{"formula": "Os2B3", "sg": "P63/mmc", "xc": "MS-B86bl", "formation energy [eV per atom]": -0.18}
{"formula": "Fe7Ni9", "sg": "No. 139", "xc": "r²SCAN", "remark": "not the ground state; doubtful", "density of states within about 0.4 eV of the Fermi level [states/eV per atom]": 1.093, "spin polarisation near the Fermi level [%]": -16.09, "largest spin moment on one atom [μB]": 3.139}
{"formula": "Sc2CuO4", "sg": "No. 139", "xc": "MACE-MPA-0 (machine-learned potential)", "bulk modulus [GPa]": 144}
{"formula": "MnSiN2", "sg": "No. 194", "case": "lattice fixed to that of MnCN2", "xc": "DFT-LDA", "density of states within about 0.2 eV of the Fermi level [states/eV per atom]": 0.369, "largest spin moment on one atom [μB]": 2.701}
{"formula": "MgSc2Fe", "sg": "No. 123", "xc": "DFT-LDA", "remark": "doubtful: differences from other cells or methods may come from unequal k-meshes, smearings or other settings", "shear modulus (Hill average) [GPa]": 33.98, "Young's modulus (Hill average) [GPa]": 88.55, "elastic constant C11 [GPa]": 185.3, "elastic constant C12 [GPa]": 26.74, "elastic constant C13 [GPa]": 57.76, "elastic constant C33 [GPa]": 72.24}
{"formula": "TiCo4Pt", "sg": "F-43m", "xc": "rev-vdW-DF2", "volume [Å³ per atom]": 12.1}
{"formula": "V11Mo", "sg": "No. 71", "case": "uniaxial ε_[010] = +1.5%, ε⊥ = 0", "xc": "SevenNet-l3i5 (machine-learned potential)", "energy relative to the unstrained cell [meV/atom]": 2.375, "uniaxial stress, positive in tension [GPa]": 3.671}
{"formula": "C6H6N2O2Te", "sg": "No. 2", "case": "under 1 GPa", "xc": "rVV10", "remark": "without LO-TO splitting", "highest zone-center phonon [cm⁻¹]": 3330}
{"formula": "InGa2BAs4", "sg": "No. 115", "xc": "GGA-PBEsol", "volume [Å³ per atom]": 21.4}
{"formula": "In7Bi2", "sg": "No. 162", "xc": "GGA-PBEsol", "remark": "doubtful", "density of states within about 0.2 eV of the Fermi level [states/eV per atom]": 0.475}
{"formula": "Hf2FePtSb2", "sg": "I-42d", "case": "+2.4% biaxial strain in the (001) plane, other dimensions held", "xc": "HSE", "electron effective mass [electron masses]": 0.85}
{"formula": "BeHg5Te6", "sg": "No. 156", "xc": "GGA-PBEsol", "elastic constant C44 [GPa]": 13.19, "Poisson's ratio (Hill average)": 0.350, "longitudinal speed of sound in a polycrystal [km/s]": 2.876, "transverse speed of sound in a polycrystal [km/s]": 1.382, "elastic Debye temperature [K]": 145.1}
{"formula": "InB3NP3", "sg": "No. 6", "case": "under 12 GPa", "xc": "GGA-PBEsol", "theoretical band gap [eV]": 0.00}
{"formula": "C30H18", "sg": "C2/c", "case": "at 6 GPa", "xc": "rVV10", "theoretical band gap [eV]": 0.82}
{"formula": "V3W5", "sg": "No. 229", "case": "-2.4% uniaxial deformation along [111]", "xc": "MACE-MPA-0 (machine-learned potential)", "volume [Å³ per atom]": 15.1}
{"formula": "PtNi4Zn", "sg": "No. 65", "case": "spin-unpolarized", "xc": "GGA-PBEsol", "lattice constant a [Å]": 3.611, "lattice constant b [Å]": 10.64, "lattice constant c [Å]": 3.615, "density [g/cm³]": 11.85, "mean distance to the nearest neighbour [Å]": 2.467}
{"formula": "Ti5Ta", "sg": "No. 189", "case": "+1.2% uniaxial deformation along [0001]", "xc": "r²SCAN", "lattice constant a [Å]": 5.060, "lattice constant c [Å]": 4.756, "density [g/cm³]": 6.619, "mean distance to the nearest neighbour [Å]": 2.906, "shortest distance from Ta to its first shell of neighbours [Å]": 2.907, "longest distance from Ta to its first shell of neighbours [Å]": 2.921}
{"formula": "Ti3PbO", "sg": "Pm-3m", "xc": "MS-B86bl", "density of states within about 0.2 eV of the Fermi level [states/eV per atom]": 0.765, "spin polarisation near the Fermi level [%]": -5.87, "largest spin moment on one atom [μB]": 0.952}
{"formula": "Na2FeSnSe4", "sg": "I-4", "xc": "r²SCAN", "remark": "not the ground state", "largest spin moment on one atom [μB]": 3.362}
{"formula": "CaNb2S6", "sg": "C2/m", "case": "-1% uniaxial strain along [100]", "xc": "r²SCAN", "volume [Å³ per atom]": 24.4}
{"formula": "CrGa12", "sg": "Im-3", "xc": "HSE", "volume [Å³ per atom]": 16.4}
{"formula": "2H-InAs", "case": "+3% uniaxial deformation along [0001]", "xc": "PBE0", "remark": "doubtful: the result may have an error that comes from the set-up or the analysis", "volume [Å³ per atom]": 28.7, "measured": "unstrained InAs (F-43m): volume = 27.79 Å³/atom (diffraction)"}
{"formula": "Ag2CuInS4", "sg": "I-42m", "xc": "r2SCAN-L", "remark": "doubtful: the average over energy may be far from the value at the Fermi level itself, and can even change the other way", "density of states within about 0.2 eV of the Fermi level [states/eV per atom]": 0.732}
{"formula": "AlGaS2Se", "sg": "No. 36", "xc": "B1WC", "theoretical band gap [eV]": 3.17}